- Sn2HfTiO6 (space group P4/mmm): PBEsol+U directionally averaged hole effective mass (harmonic mean) 0.338 m_0
- SiSn (space group P63mc, #186), +1% biaxial strain in (0001), no Poisson relaxation: DFT-LDA ΔE vs. the undeformed cell 2.581 meV/atom, ⟨σ∥⟩ (tension positive) 1.526 GPa
- Ga4AlP5 (space group R3m): optB88-vdW conduction-band effective mass 0.11 m_0
- WMoS4, free-standing 2D crystal, ε = +3.2% along the shortest lattice translation, zero transverse strain: HSE06@PBE theoretical energy gap 2.13 eV
- B2 CsCl, +1% (001) biaxial strain: GGA-PBE static dielectric constant ε0 10.7 [experiment: unstrained CsCl (Pm-3m): static permittivity = 7.2]
- VS2, sheet, on the lattice of MoS2: GGA-PBE electron affinity (EA) 5.89 eV
- SnGeTe2 (space group P4/mmm, #123): MACE-MPA-0 (machine-learned potential) volume per atom 29.9 Å3/atom
- CsF, free-standing 2D crystal: DFT-LDA electron affinity (EA) 0.88 eV
- GeZr2SiO8 (space group Imm2, #44): r2SCANh theoretical energy gap 3.51 eV
- Pb2ZrTiO6 (space group P4mm, #99): DFT-LDA volume per atom 13.0 Å3/atom
- Pt6GeSi2 (space group P31m, #157): GGA-PBEsol a-axis lattice constant 6.602 Å
- β1-V2H, -3% (001) biaxial strain: GGA-PBEsol theoretical energy gap 0.00 eV [experiment: unstrained VH0.5 (alloy): band gap = 0 eV (a metal, no gap)]
- NaTaSO2 (space group P4/mmm, #123): r²SCAN volume per atom 15.3 Å3/atom
- SnGeSSe (space group Pmc21), +2% biaxial strain in the (001) plane: PW91 conduction-band effective mass 0.29 m_0
- wurtzite InAs (space group P63mc, #186): PET-OMat-S+D3(BJ) (machine-learned potential) lowest zone-center optical phonon frequency (negative if imaginary) 37.37 cm⁻¹
- ScB2N3 (space group R-3c), on the lattice of AlB2N3: rev-vdW-DF2 theoretical energy gap 1.37 eV